- RuPd2NiSi4 in Pm: r2SCAN+rVV10 theoretical electronic band gap 0.0 eV
- Bi2 Ca1 O6 Zr1 in P-6m2, No. 187: Hartree-Fock theoretical electronic band gap 8.0 eV
- InGa7Te3Se5 in P3m1, -3% biaxial strain in the (0001) plane: evGW0@r2SCAN theoretical electronic band gap 0.9 eV
- Si7 Sn9 in P3m1, No. 156: DFT-HSE06 theoretical electronic band gap 0.0 eV
- MgGeO₃ ilmenite, uniaxial strain ε = +0.5% along [0001]: mTASK theoretical electronic band gap 6.3 eV [lab value: unstrained MgGeO3 (Pbca): optical gap 5.68 eV (polycrystal, 295 K, diffuse reflectance)]
- C1 Se2 in Cmce, No. 64, at 3 gigapascals: DD-r2SCANH theoretical electronic band gap 2.2 eV
- W5Mo4 in I4/mmm: DFT-PBEsol theoretical electronic band gap 0.0 eV
- B1 Ga1 Zr2 in R-3m, No. 166, -0.5% isotropic strain within the (11-20) plane: optB88-vdW theoretical electronic band gap 0.0 eV